First-principles data

DFT (r2SCAN) gives C6H6BrN5 (space group P2_1) a r²SCAN energy gap without spin-orbit interaction of 2.46 eV. DFT (r2SCAN) predicts that B6 F2 O11 Sr3 (space group P2_1) has a r²SCAN energy gap without spin-orbit interaction of 6.08 eV. DFT (r2SCAN) gives Al1 Cr1 P1 (space group I4mm) a r²SCAN energy gap without spin-orbit interaction of 0.14 eV. DFT (r2SCAN) predicts that C9H7BrN2O4 (space group P2_1) has a r²SCAN energy gap without spin-orbit interaction of 2.16 eV. DFT (r2SCAN) predicts that As1 P2 Rb1 Zn4 (space group P4/mmm) has a r²SCAN energy gap without spin-orbit interaction of 0.57 eV. DFT (r2SCAN) gives Ra3Rh2H12 (space group P-3m1) a r²SCAN energy gap without spin-orbit interaction of 3.25 eV. DFT (r2SCAN) predicts that Br8 Cs1 Rb1 Tl2 (space group I-4) has a r²SCAN energy gap without spin-orbit interaction of 2.24 eV. DFT (r2SCAN) predicts that Ag3 S1 Se3 V1 (space group R3m) has a r²SCAN energy gap without spin-orbit interaction of 0.77 eV. DFT (r2SCAN) gives Cu1 Hf2 Na1 Se5 (space group Cmcm) a r²SCAN energy gap without spin-orbit interaction of 0.81 eV. DFT (r2SCAN) predicts that Ba1 O2 Pd1 (space group Cmcm) has a r²SCAN energy gap without spin-orbit interaction of 1.91 eV. DFT (r2SCAN) predicts that Ga3 O7 Sr1 Y1 (space group Cmm2) has a r²SCAN energy gap without spin-orbit interaction of 3.92 eV. DFT (r2SCAN) predicts that Li13P4N10Br3 (space group Fm-3m) has a r²SCAN energy gap without spin-orbit interaction of 3.89 eV. DFT (r2SCAN) gives SnPO4 (space group C2/m) a r²SCAN energy gap without spin-orbit interaction of 3.73 eV. DFT (r2SCAN) gives Ag1 Ca2 Cl6 Tl1 (space group R3) a r²SCAN energy gap without spin-orbit interaction of 4.19 eV. DFT (r2SCAN) predicts that C12H7F4I2NO (space group P-1) has a r²SCAN energy gap without spin-orbit interaction of 3.20 eV. DFT (r2SCAN) predicts that Na3As (space group P63cm) has a r²SCAN energy gap without spin-orbit interaction of 0.66 eV. DFT (r2SCAN) predicts that copper antimony ditelluride (CuSbTe2) (space group Pnma) has a r²SCAN energy gap without spin-orbit interaction of 0.44 eV. DFT (r2SCAN) gives C12H16ClN (space group P2_1) a r²SCAN energy gap without spin-orbit interaction of 4.73 eV. DFT (r2SCAN) gives Ba3 Ca1 O9 Pa2 (space group P-3m1) a r²SCAN energy gap without spin-orbit interaction of 3.68 eV. DFT (r2SCAN) gives Ba1 Se3 Sr1 Zn1 (space group Pnma) a r²SCAN energy gap without spin-orbit interaction of 2.33 eV. DFT (r2SCAN) gives Ag1 Cl6 Na1 Zr1 (space group P-31c) a r²SCAN energy gap without spin-orbit interaction of 2.76 eV. DFT (r2SCAN) predicts that Sc2CHF (space group P3m1) has a r²SCAN energy gap without spin-orbit interaction of 1.33 eV. DFT (r2SCAN) gives rubidium molybdenyl iodate (RbMoO3(IO3)) (space group Pna2_1) a r²SCAN energy gap without spin-orbit interaction of 2.83 eV. Experimentally, it has a band gap of 3.1 eV (approximate). DFT (r2SCAN) predicts that C13H13N3O2 (space group P2_1) has a r²SCAN energy gap without spin-orbit interaction of 3.72 eV. DFT (r2SCAN) gives Na4 O8 P2 Pd1 (space group C2/m) a r²SCAN energy gap without spin-orbit interaction of 2.49 eV. DFT (r2SCAN) predicts that Cu1 In1 S1 Se1 (space group Cc) has a r²SCAN energy gap without spin-orbit interaction of 0.25 eV. In experiments on Cu1 In1 S1 Se1 (alloy, I-42d), the band gap is 1.2 eV. DFT (r2SCAN) gives Ba3 Nb2 O18 P4 (space group P-1) a r²SCAN energy gap without spin-orbit interaction of 3.71 eV. DFT (r2SCAN) predicts that BaAgGaF6 (space group P312) has a r²SCAN energy gap without spin-orbit interaction of 3.26 eV. DFT (r2SCAN) predicts that As5 Br1 Sr8 (space group I-4) has a r²SCAN energy gap without spin-orbit interaction of 1.71 eV. DFT (r2SCAN) gives C5H4NI (space group Fdd2) a r²SCAN energy gap without spin-orbit interaction of 3.80 eV. DFT (r2SCAN) gives K1 O4 Se1 Tl1 (space group Cmcm) a r²SCAN energy gap without spin-orbit interaction of 4.23 eV. DFT (r2SCAN) gives Ba1 Si1 Sr1 (space group P4/nmm) a r²SCAN energy gap without spin-orbit interaction of 0.08 eV.